* hafnium silicon telluride [P4/nmm]: r2SCAN+rVV10 calculated band gap of the free-standing monolayer 0.00 eV
* Be9BO9N [Cm]: r2SCAN meta-GGA density ρ 3.05 g/cm³, E_coh per atom 6.26 eV/atom
* Sc2MnRh5B2 [P4/mbm]: r2SCAN meta-GGA average volume per atom 13.3 Å³ per atom [measured: volume = 13.43 Å³/atom (diffraction)]
* CaIn2S4 [P-3m1]: r2SCAN+rVV10 magnetic moment 0.00 μB per atom
* CuCrF6 (copper chromium fluoride) [R-3], double counting: following, kelvin: 600: PBEsol+DMFT at 600 K percentage of magnetic-ion-derived states at the poorer edge of the DMFT gap Eg, reported as 0 if Eg is zero or set by a wide band 77 %
* CsNiCrF6 (cesium nickel chromium fluoride) [Imma]: r2SCAN+U maximal altermagnetic spin-splitting energy 0.15 eV, mean altermagnetic spin-splitting energy ⟨ΔE⟩ 0.026 eV, altermagnetic (AM) stabilisation energy ΔE = min(E_non-AM) − min(EAM) 0.0 meV per magnetic atom
* ThGeTe [Pnma]: r2SCAN+rVV10 magnetic moment 0.00 μB per atom
* rubidium tellurite [P-3]: HSE06 hybrid DFT calculated energy gap 4.77 eV